Computed values

We ran B3LYP on orthorhombic O4SiSn in C2221, orthorhombic (lattice parameters set to GeSiO4 values) and found that its calculated electronic band gap is 4.87 eV. When cubic GaPbTa6 in Pm-3, cubic is calculated with revPBE, the mean density of states in a window of roughly ±0.2 eV centred on EF is 1.388 states/eV per atom. We ran GGA-PBE on orthorhombic BiNaO6Zr2 in Amm2, orthorhombic and found that its minimum optical phonon frequency ω_min at the Γ point (imaginary modes negative) is -29.71 cm^-1. When orthorhombic AgRhSi2 in Pmn21, orthorhombic (under 6 GPa) is calculated with GGA-PBEsol, the volume per atom is 14.3 Å^3/atom. We ran PBEsol+D3(BJ) on orthorhombic AsGaInSb in Pmm2, orthorhombic (+0.75% (010) biaxial strain) and found that its ΔE vs. the undeformed cell is 0.893 meV atom⁻¹ and its average in-plane stress (tensile positive) is 0.840 GPa. We ran PBE+D4 on tetragonal Br2CuO2Sr2 in I4/mmm, tetragonal (-2.4% (100) biaxial strain) and found that its volume per atom is 19.1 Å^3/atom. As measured, unstrained Br2CuO2Sr2 (I4/mmm) has a volume of 19.50 Å³/atom (diffraction). We ran GGA-PBEsol on rhombohedral PbS3Si in R3c, rhombohedral (under uniaxial strain of +2% in the [0001] direction, other dimensions fixed) and found that its ΔE vs. the undeformed cell is 0.639 meV atom⁻¹ and its longitudinal stress in uniaxial tension (+) or compression (−) is 0.420 GPa. We ran GGA-PBE on a 2D sheet of MoSe8W3 and found that its E_vac − E_CBM is 3.66 eV. When NbAs in I41md is calculated with optB86b-vdW (remark: without LO-TO splitting), the maximum zone-center phonon frequency (no LO-TO splitting) is 260 cm^-1. As measured, it has a highest zone-centre phonon of 268.2 cm⁻¹ (non-centrosymmetric body-centred tetragonal (NbAs type), single crystal, 300 K, polarized micro-Raman). When tetragonal CdS2Zn in P4/mmm, tetragonal is calculated with GGA-PBE (remark: doubtful), the mean density of states in a window of roughly ±0.2 eV centred on EF is 0.118 states/eV per atom. We ran PBE+D3(BJ) on rhombohedral Mo2O11Ta2 in R-3m, rhombohedral (uniaxial strain ∥ [11-20]: +0.75%) and found that its ΔE vs. the undeformed cell is 0.302 meV atom⁻¹ and its longitudinal stress in uniaxial tension (+) or compression (−) is 0.860 GPa. We ran GGA-PBEsol on orthorhombic BiGaIn2Sb2 in Imm2, orthorhombic (uniaxial strain ∥ [001]: -3%) and found that its volume per atom is 33.4 Å^3/atom. We ran GGA-PBEsol on VTiTaC3 in I4mm (+1.6% biaxial strain in the (001) plane) and found that its strain along the (001) plane normal is -0.604 %. We ran rev-vdW-DF2 on orthorhombic BaHfO6SrTi in Pmmm, orthorhombic (-0.5% (001) biaxial strain) and found that its calculated electronic band gap is 2.29 eV. When AgInCr4Se8 in F-43m is calculated with DFT-LDA, the mean density of states in a window of roughly ±0.4 eV centred on EF is 0.140 states/eV per atom, the spin polarization near EF is 60.12 % and the largest local magnetic moment (spin contribution) is 3.269 μB. We ran AM05 on tetragonal BiPt2 in P4/nmm, tetragonal and found that its mean density of states in a window of roughly ±0.2 eV centred on EF is 0.513 states/eV per atom.